At the DFT (r2SCAN) level, the titanium zinc indium oxide Ti₄ZnInO₂ in P-6m2, No. 187 shows a lattice constant a of 3.016 Å, a lattice parameter c of 13.78 Å, a mass density of 6.175 g cm⁻³, an average nearest-neighbor distance ⟨dNN⟩ of 2.290 Å, a shortest Zn nearest-neighbour distance of 2.761 Å and a longest center-to-vertex distance in the Zn coordination polyhedron of 3.016 Å.

According to DFT (r2SCAN), intermetallic Mg₂NiCu₃ in R-3m, No. 166 has a lattice constant a of 4.853 Å, a lattice parameter c of 12.09 Å, a mass density of 6.017 g cm⁻³ and an average nearest-neighbor distance ⟨dNN⟩ of 2.570 Å.

According to DFT-PBEsol, the lanthanum nickel germanide LaNiGe₃ in Fmm2, No. 42 has a lattice constant a of 6.173 Å, a b lattice parameter of 6.175 Å, a lattice parameter c of 9.611 Å, a mass density of 7.532 g cm⁻³, an average nearest-neighbor distance ⟨dNN⟩ of 2.514 Å and a La–neighbour distance averaged over the 17 closest atoms of 3.281 Å.

According to DFT (r2SCAN), the yttrium gallium nitride YGaN₂ in P-4m2, No. 115 has a lattice constant a of 3.474 Å, a lattice parameter c of 4.857 Å, a mass density of 5.288 g cm⁻³ and an average nearest-neighbor distance ⟨dNN⟩ of 2.073 Å.

According to DFT-PBEsol, intermetallic HfTiMn₄ in F-43m, No. 216 has a lattice constant a of 6.770 Å, a mass density of 9.549 g cm⁻³ and an average nearest-neighbor distance ⟨dNN⟩ of 2.527 Å.

At the hybrid DFT (HSE06) level, Ag2 Ba1 S2 Si1 Te2 in C2, No. 5 (+1.6% equibiaxial strain in (001)) shows a lattice constant a of 10.06 Å, a b lattice parameter of 8.529 Å, a lattice parameter c of 7.110 Å, a mass density of 5.062 g cm⁻³, an average nearest-neighbor distance ⟨dNN⟩ of 2.500 Å and a shortest Si nearest-neighbour distance of 2.117 Å.

At the DFT (r2SCAN) level, TaPt5 in Cmmm (at 8 GPa) shows a lattice constant a of 3.898 Å, a b lattice parameter of 11.73 Å, a lattice parameter c of 3.969 Å, a mass density of 21.16 g cm⁻³, an average nearest-neighbor distance ⟨dNN⟩ of 2.719 Å and a shortest Ta nearest-neighbour distance of 2.700 Å.

According to DFT (r2SCAN), Ag2HgSnS3Te in Cm has a lattice constant a of 8.496 Å, a b lattice parameter of 8.221 Å, a lattice parameter c of 7.389 Å, a mass density of 5.910 g cm⁻³, an average nearest-neighbor distance ⟨dNN⟩ of 2.522 Å and a ∠(a, c) of the conventional cell of 124.3 degrees.

According to hybrid DFT (HSE06), Br2 Cl1 In1 Mg1 in P4/mmm, No. 123 (+3% uniaxial deformation along [110]) has a lattice constant a of 5.424 Å, a lattice parameter c of 4.859 Å, a mass density of 3.888 g cm⁻³, an average nearest-neighbor distance ⟨dNN⟩ of 2.785 Å, a shortest Cl nearest-neighbour distance of 2.429 Å and a longest center-to-vertex distance in the Cl coordination polyhedron of 2.429 Å.

According to DFT (r2SCAN), the lead oxide PbO₂ in C2/m, No. 12 (under an applied pressure of 3 GPa) (remark: doubtful: two programs disagree under PBEsol) has a lattice constant a of 15.49 Å.

At the DFT-PBEsol level, wurtzite BeS in P63mc shows a lattice constant a of 3.414 Å, a lattice parameter c of 5.628 Å, a mass density of 2.402 g cm⁻³, an average nearest-neighbor distance ⟨dNN⟩ of 2.095 Å and a S–neighbour distance averaged over the 4 closest atoms of 2.097 Å. As measured, BeS (ZnS type, F-43m) has a density of 2.36 g/cm³.

According to DFT (r2SCAN), Al1 B1 Ga2 Sb4 in P3m1, No. 156 (+2% equibiaxial strain in (0001)) has a lattice constant a of 4.257 Å, a lattice parameter c of 13.84 Å, a mass density of 5.078 g cm⁻³, an average nearest-neighbor distance ⟨dNN⟩ of 2.544 Å, a shortest Ga nearest-neighbour distance of 2.628 Å and a longest center-to-vertex distance in the Ga coordination polyhedron of 2.662 Å.

At the DFT (r2SCAN) level, the hafnium chromium nitride Hf₂CrN₃ in Immm, No. 71 (+0.75% equibiaxial strain in (001)) shows a lattice constant a of 3.148 Å, a b lattice parameter of 4.514 Å, a lattice parameter c of 9.313 Å, a mass density of 11.32 g cm⁻³, an average nearest-neighbor distance ⟨dNN⟩ of 2.177 Å and a shortest Cr nearest-neighbour distance of 2.178 Å.

At the DFT-PBEsol level, the lutetium thallium selenide LuTlSe₂ in R-3m, No. 166 shows a lattice constant a of 4.029 Å, a lattice parameter c of 22.90 Å, a mass density of 8.314 g cm⁻³ and an average nearest-neighbor distance ⟨dNN⟩ of 2.911 Å. As measured, it has a = 4.066, c = 23.177 Å (powder XRD).

According to hybrid DFT (HSE06), Ge1 N2 Na2 in I4/mmm, No. 139 has a lattice constant a of 3.637 Å, a lattice parameter c of 12.49 Å, a mass density of 2.946 g cm⁻³, an average nearest-neighbor distance ⟨dNN⟩ of 1.974 Å, a shortest Ge nearest-neighbour distance of 1.683 Å and a longest center-to-vertex distance in the Ge coordination polyhedron of 1.683 Å.

According to DFT (r2SCAN), the rubidium potassium silver antimonide RbK₂Ag₃Sb₂ in R-3m, No. 166 has a lattice constant a of 6.201 Å, a lattice parameter c of 22.91 Å, a mass density of 4.771 g cm⁻³ and an average nearest-neighbor distance ⟨dNN⟩ of 3.094 Å.

According to DFT (r2SCAN), NiPtPd8Bi2 in C2/m has a lattice constant a of 9.342 Å, a b lattice parameter of 8.553 Å, a lattice parameter c of 4.913 Å, a mass density of 13.11 g cm⁻³, an average nearest-neighbor distance ⟨dNN⟩ of 2.785 Å and a ∠(a, c) of the conventional cell of 100.6 degrees.

At the DFT (r2SCAN) level, coloradoite (HgTe) (-1% uniaxial deformation along [111]) shows a lattice constant a of 6.565 Å, a mass density of 7.706 g cm⁻³, an average nearest-neighbor distance ⟨dNN⟩ of 2.840 Å, a shortest Hg nearest-neighbour distance of 2.840 Å, a longest center-to-vertex distance in the Hg coordination polyhedron of 2.844 Å and an average transverse strain of 0.295 %. Measurements on unstrained HgTe (sphalerite, F-43m) find a = 6.46 Å (298 K) and a density of 8.0855 g/cm³ (298 K, X-ray density).

According to DFT-PBEsol, the niobium zirconium carbide NbZr₂C in Cmcm, No. 63 has a lattice constant a of 3.137 Å, a b lattice parameter of 10.91 Å, a lattice parameter c of 7.576 Å, a mass density of 7.364 g cm⁻³, an average nearest-neighbor distance ⟨dNN⟩ of 2.341 Å and a shortest C nearest-neighbour distance of 2.201 Å.

According to r2SCAN+rVV10, Ge3 O4 in P2₁/c, No. 14 (+1.5% uniaxial deformation along [001]) (remark: doubtful) has a lattice constant a of 7.466 Å.

According to DFT (r2SCAN), Mg2 S3 Te1 Zn2 in Amm2, No. 38 (-1.2% uniaxial deformation along [010]) has a lattice constant a of 4.015 Å, a b lattice parameter of 8.025 Å, a lattice parameter c of 11.56 Å, a mass density of 3.593 g cm⁻³, an average nearest-neighbor distance ⟨dNN⟩ of 2.421 Å and a shortest Zn nearest-neighbour distance of 2.366 Å.

At the DFT (r2SCAN) level, intermetallic Rh₅Ni in P4/mmm, No. 123 (-1% uniaxial deformation along [001]) shows a lattice constant a of 2.688 Å, a lattice parameter c of 10.93 Å, a mass density of 12.05 g cm⁻³, an average nearest-neighbor distance ⟨dNN⟩ of 2.610 Å, a shortest Ni nearest-neighbour distance of 2.544 Å and a longest center-to-vertex distance in the Ni coordination polyhedron of 2.688 Å.

At the DFT (r2SCAN) level, Br2 Cl1 F4 I1 Li4 in Amm2, No. 38 (remark: doubtful: two programs disagree under PBEsol) shows a lattice constant a of 4.960 Å and a b lattice parameter of 3.916 Å.

At the DFT-PBEsol level, rhombohedral BaTiO₃ in R3m, No. 160 (under an applied pressure of 4 GPa) shows a lattice constant a of 5.585 Å, a lattice parameter c of 6.849 Å, a mass density of 6.278 g cm⁻³, an average nearest-neighbor distance ⟨dNN⟩ of 2.073 Å, a shortest Ba nearest-neighbour distance of 2.751 Å and a longest center-to-vertex distance in the Ba coordination polyhedron of 2.840 Å. Experiment gives BaTiO3 (P4mm) at ambient pressure a density of 6.017 g/cm³. Experiment gives BaTiO3 (R3m) at ambient pressure a = 5.655, c = 6.955 Å (diffraction).

At the DFT (r2SCAN) level, intermetallic MoRu₄Co in R3, No. 146 (+0.8% equibiaxial strain in (0001)) shows a lattice constant a of 4.697 Å, a lattice parameter c of 12.66 Å, a mass density of 11.51 g cm⁻³, an average nearest-neighbor distance ⟨dNN⟩ of 2.601 Å, a shortest Co nearest-neighbour distance of 2.595 Å and a longest center-to-vertex distance in the Co coordination polyhedron of 2.713 Å.

At the r2SCAN+D3(BJ) level, W4S3Se5 in P3m1 (-2.4% biaxial strain in the (0001) plane) shows a lattice constant a of 3.169 Å, a lattice parameter c of 25.90 Å, a mass density of 9.040 g cm⁻³, an average nearest-neighbor distance ⟨dNN⟩ of 2.453 Å, a shortest Se nearest-neighbour distance of 2.505 Å and a longest center-to-vertex distance in the Se coordination polyhedron of 2.512 Å.

At the DFT (r2SCAN) level, the cadmium zinc sulfide CdZn₃S₄ in Amm2, No. 38 (+0.8% equibiaxial strain in (001)) shows a lattice constant a of 3.915 Å, a b lattice parameter of 7.865 Å, a lattice parameter c of 10.95 Å, a mass density of 4.303 g cm⁻³, an average nearest-neighbor distance ⟨dNN⟩ of 2.363 Å and a shortest Cd nearest-neighbour distance of 2.489 Å.

According to r2SCAN+D3(BJ), monoclinic GeAs has a lattice constant a of 15.91 Å, a b lattice parameter of 3.783 Å, a lattice parameter c of 9.589 Å, a mass density of 5.222 g cm⁻³, an average nearest-neighbor distance ⟨dNN⟩ of 2.446 Å and a ∠(a, c) of the conventional cell of 102.7 degrees. In experiments on it, the density is 5.37 g/cm³ (SiAs type, directly measured density).

At the DFT (r2SCAN) level, ilmenite-type ZnSiO3 in R-3 shows a lattice constant a of 4.754 Å, a lattice parameter c of 13.79 Å, a mass density of 5.222 g cm⁻³ and an average nearest-neighbor distance ⟨dNN⟩ of 1.813 Å. In the lab, it shows a = 4.746, c = 13.757 Å (ilmenite) and a density of 5.253 g/cm³ (ilmenite, X-ray density, powder X-ray diffraction).

At the hybrid DFT (HSE06) level, S5 Te1 Zn6 in Cm, No. 8 (+2% uniaxial deformation along [010]) shows a lattice constant a of 20.22 Å, a b lattice parameter of 4.004 Å, a lattice parameter c of 6.740 Å, a mass density of 4.372 g cm⁻³, an average nearest-neighbor distance ⟨dNN⟩ of 2.370 Å and a shortest Zn nearest-neighbour distance of 2.321 Å.

At the DFT (r2SCAN) level, Ge3Si11 in R3m shows a lattice constant a of 3.881 Å, a lattice parameter c of 66.48 Å, a mass density of 3.027 g cm⁻³ and an average nearest-neighbor distance ⟨dNN⟩ of 2.364 Å.

According to DFT (r2SCAN), Sn4PbGeSi2 in Cm (+1.5% biaxial strain in the (001) plane) has a lattice constant a of 14.77 Å, a b lattice parameter of 4.423 Å, a lattice parameter c of 7.594 Å, a mass density of 5.521 g cm⁻³, an average nearest-neighbor distance ⟨dNN⟩ of 2.613 Å and a shortest Si nearest-neighbour distance of 2.439 Å.